TiP2O6F2 (space group P-3), at 1.5 GPa by r2SCAN+D3(BJ) => theoretical band gap 3.66 eV
CaSrS2O8 (space group R-3), -1.6% uniaxial strain parallel to [0001] by HSE06 => mean transverse normal strain 0.443 %
NiOs2W (space group P4/mmm), lattice parameters set to WFe2Ni values by PBEsol => elastic tensor component C13 583.7 GPa, elastic tensor component C33 933.2 GPa, elastic tensor component C44 394.0 GPa, maximum spin magnetic moment on a single atom 0.000 μ_B, Poisson's ratio (Voigt–Reuss–Hill average) 0.309, aggregate compressional wave velocity VP 6.994 km s⁻¹
BiTiBaNaO6 (space group F-43m), biaxial ε∥ = +0.5%, (001) plane by HSE06 (remark: doubtful) => me* 0.35 m_e
Bi2Pb7 (space group P-31m) by LDA => theoretical band gap 0.00 eV
SnTa5 (space group Cmmm) by SOGGA => formation energy -0.06 eV per atom
Nb4Co3Ni3Cu2 (space group Pm), -0.8% biaxial strain in the (001) plane by PBEsol => V/N 12.5 Å3/atom
Al4NiPtRu2 (space group P4mm) by LDA => near-Fermi-level density of states (DOS, window half-width ≈ 0.2 eV) 0.430 states/eV per atom
Ba2SrTi3O9 (space group Amm2), -4.5% biaxial strain in the (010) plane, other dimensions held by r²SCAN (remark: doubtful) => hole effective mass (harmonic mean over directions) 1.131 m_e
Al4Pt3Ru (space group P4/mmm) by PBEsol => formation energy -0.92 eV per atom
CSe2 (space group Pa-3), at 1 GPa by LDA => V/N 24.0 Å3/atom
PtCo2Mo (space group P4/mmm) by r2SCAN-L (remark: doubtful) => V/N 12.9 Å3/atom
Sn2NbS5Se (space group P3m1), -2.25% uniaxial strain parallel to [11-20] by r2SCAN+rVV10 => mean transverse normal strain 0.569 %
Co2Cu2Ru3 (space group C2/m) by PBEsol+SOC => theoretical band gap 0.00 eV
BiYSr2O2Te3 (space group Cm) by HSE12s => theoretical band gap 2.40 eV
Mg2SiS4 (space group P-3m1) by r²SCAN => E_onset (α = 10 μm⁻¹) 4.583 eV, reflectance at 589 nm 16.14 %, refractive index at a wavelength of 589 nm 2.343, extinction coefficient k at 589 nm 0.000, refractive index at a wavelength of 193 nm 2.859, extinction coefficient k at 193 nm 1.472
cubic perovskite SnSrO3, (111) biaxial strain, ε∥ = +3%, ε⊥ = 0 by LDA (VWN) => hole effective mass (harmonic mean over directions) 1.070 m_e
PdFeHf2P2 (space group P-4m2) by LDA => hole effective mass (harmonic mean over directions) 0.845 m_e
HgO (space group R3m), lattice parameters set to CdO values by vdW-DF => near-Fermi-level density of states (DOS, window half-width ≈ 0.2 eV) 0.103 states/eV per atom
Te3Se4 (space group C2/m), at 3 GPa by r2SCAN+D3(BJ) => V/N 27.3 Å3/atom
Ga2Cu3Ti5 (space group P3m1) by PBEsol => V/N 14.9 Å3/atom
half-Heusler NiErSb, biaxial ε∥ = +1%, (110) plane by HSE06 => V/N 20.9 Å3/atom; vs measured: unstrained NiErSb (F-43m): volume = 20.55 Å³/atom (diffraction)
Ni3Co2Ru2 (space group Cmmm) by PBEsol => near-Fermi-level density of states (DOS, window half-width ≈ 0.2 eV) 1.393 states/eV per atom, spin polarization near the Fermi level -31.43 %, maximum spin magnetic moment on a single atom 1.702 μ_B
Ga3In3P2As4 (space group P3m1), biaxial ε∥ = +2.4%, (11-20) plane by N12-SX => theoretical direct band gap 0.521 eV